formula & symmetry & system & experiment & theory & remark & result \\
\hline
chalcopyrite CuAlS$_{2}$ & - & neutral interstitial O (O$_{\mathrm{i}}$), 32-atom cell, from the pure elements & - & LDA & doubtful: it includes the strain energy of another functional's geometry & E$_{form}$ -1.09 eV \\
Ga$_{3}$AlSb$_{4}$ & No. 8 & neutral Al on the Ga site (Al$_{\mathrm{Ga}}$) (site 4 of 4), 32-atom cell, from the pure elements & - & AM05 & doubtful: it includes the strain energy of another functional's geometry & E$_{form}$ 0.11 eV \\
CsReO$_{4}$ & No. 70 & Mo atom occupying a Re lattice site (Mo$_{\mathrm{Re}}$), 1 in 4 & - & PBE & - & total spin magnetic moment of the cell 1 Bohr magnetons; maximum atom-resolved spin moment 0.206 Bohr magnetons \\
beta-Si$_{3}$N$_{4}$ & - & neutral N vacancy (V$_{\mathrm{N}}$) (site 1 of 2), 28-atom cell, N-rich & - & PET-OMat-S (machine-learned potential) & - & E$_{form}$ 4.93 eV \\
ZnSiN$_{2}$ & No. 160 & neutral N vacancy (V$_{\mathrm{N}}$) (next to 3 Si and 1 Zn), 28-atom cell, from the pure elements & - & PET-OMat-S+D3(BJ) (machine-learned potential) & - & E$_{form}$ 4.50 eV \\
ferroelectric orthorhombic HfO$_{2}$ & - & - & HfO2 (P21/c): volume = 11.53 Å³/atom (diffraction) & MACE-MPA-0 (machine-learned potential) & - & cell volume per atom 11.2 Å³ per atom \\
Zr$_{3}$Ge$_{3}$N$_{8}$ & No. 166 & neutral Zr vacancy (V$_{\mathrm{Zr}}$) (4-fold site), 28-atom cell, from the pure elements & - & PBEsol & - & E$_{form}$ 10.58 eV \\
GeSe$_{2}$ & No. 122 & - & - & PBE & - & cell volume per atom 29.4 Å³ per atom \\
TiIrO$_{4}$ & No. 65 & neutral interstitial N (N$_{\mathrm{i}}$), 24-atom cell & - & PBEsol & - & near-Fermi-level density of states (DOS, window half-width ≈ 0.4 eV) 0.334 states/eV per atom \\
SrCaOsH6 & F-43m & - & - & r2SCAN & - & cell volume per atom 11.4 Å³ per atom \\
IrWO$_{5}$ & No. 38 & neutral Ir on the W site (Ir$_{\mathrm{W}}$), 28-atom cell & - & LDA & - & near-Fermi-level density of states (DOS, window half-width ≈ 0.4 eV) 0.310 states/eV per atom \\
Mn$_{2}$TeSe & No. 166 & neutral Se on the Mn site (Se$_{\mathrm{Mn}}$), 28-atom cell & - & PBEsol & doubtful: the moment doesn't fit the electron count, so bands are partly filled on this k-mesh & total spin magnetic moment of the cell 1.695 Bohr magnetons; maximum atom-resolved spin moment 3.805 Bohr magnetons \\
CaCdSn$_{4}$Cu$_{2}$O$_{8}$ & No. 107 & - & - & PBE+D3(BJ) & doubtful: the cell and its end members may not have kept one structure & alloy formation enthalpy from the P4mm parent compounds CaSn$_{2}$CuO$_{4}$ and CdSn$_{2}$CuO$_{4}$ -0.336 meV atom⁻¹ \\
AsSbSe$_{3}$ & No. 62 & Mg atom occupying a Sb lattice site (Mg$_{\mathrm{Sb}}$), 1 in 8 & - & r2SCAN+rVV10 & doubtful: it includes the strain energy of another functional's geometry & energy of substitution -1.37 eV \\
GeBi2Te4 & I-4m2 & - & - & LDA & - & maximum zone-centre phonon frequency ω$_{max}$ of the modelled cell 106.6 cm-1 \\
LiGaSe2 & R3m & (11-20) surface, 4.1 Å film & - & MS2 & doubtful: it includes the strain energy of another functional's geometry & surface formation energy 0.23 J m⁻² \\
Sn$_{5}$Sb(010) & No. 8 & 6.0 Å film & - & rev-vdW-DF2 & doubtful & near-Fermi-level density of states (DOS, window half-width ≈ 0.2 eV) 0.429 states/eV per atom \\
AgCuGa$_{2}$O$_{4}$ & No. 187 & neutral Ga vacancy (V$_{\mathrm{Ga}}$), 32-atom cell & - & PBEsol & doubtful & total spin magnetic moment of the cell 0.072 Bohr magnetons; maximum atom-resolved spin moment 0.032 Bohr magnetons \\
Ca$_{2}$Si$_{3}$C & No. 155 & P atom occupying a C lattice site (P$_{\mathrm{C}}$), 1 in 4 & - & PBE & - & energy of substitution -1.88 eV \\
3R-MoS2 & R3m & sheet, 2 layers & - & MACE-MPA-0+D3(BJ) (machine-learned potential) & - & cleavage energy E$_{cl}$ 0.62 J m⁻² \\
InAlAsSb & No. 160 & Ge atom occupying an Al lattice site (Ge$_{\mathrm{Al}}$), 1 in 7 & - & PBEsol & - & a-axis length 4.329 Å; c 21.26 Å; average distance from the dopant site to its 4 nearest neighbors 2.688 Å; change in average atomic volume 0.756 % \\
Zr$_{2}$TiPtSi$_{4}$ & No. 6 & - & - & PBE & - & enthalpy of formation -0.64 eV/atom \\
Sn$_{4}$SSe$_{2}$Te & No. 6 & 2D form, 1 layer & - & rev-vdW-DF2 & doubtful & effective mass of electrons 0.20 m0 \\
SbVSe$_{4}$ & No. 187 & Ti atom occupying a vanadium lattice site (Ti$_{\mathrm{V}}$), under +2% of biaxial strain in the (0001) plane (on the ordered crystal's own axes), 1 in 4 & - & PET-OMat-S (machine-learned potential) & doubtful: it includes the strain energy of another functional's geometry & energy of substitution -0.98 eV \\
SrZn$_{2}$Si$_{2}$(010) & No. 44 & 8.9 Å film & - & MACE-MPA-0 (machine-learned potential) & - & surface formation energy 0.62 J m⁻² \\
4Hb-TaSe2 & P63/mmc & sheet, 1 layer & - & rev-vdW-DF2 & - & enthalpy of formation -0.70 eV/atom \\
GeSi$_{2}$C$_{2}$Sn & No. 119 & neutral C vacancy (V$_{\mathrm{C}}$), 30-atom cell, from the pure elements & - & PBEsol & - & E$_{form}$ -0.43 eV \\
MoGeSi & No. 107 & - & - & PET-OMat-S (machine-learned potential) & - & elastic constant C$_{44}$ 147.5 GPa \\
NiCo$_{2}$S$_{4}$ & No. 141 & neutral S on the Ni site (S$_{\mathrm{Ni}}$), 28-atom cell, from the pure elements & - & MACE-MPA-0 (machine-learned potential) & - & E$_{form}$ 2.46 eV \\
WRu & No. 187 & neutral W on the Ru site (W$_{\mathrm{Ru}}$), 36-atom cell & - & PBE & - & near-Fermi-level density of states (DOS, window half-width ≈ 0.4 eV) 0.910 states/eV per atom \\
FeNi6In & P4/mmm & - & - & PBEsol & - & a-axis length 3.599 Å; c 7.115 Å \\
Sc$_{2}$GaN$_{3}$(10-10) & No. 164 & 5.4 Å film & - & PBEsol & - & surface formation energy 2.14 J m⁻² \\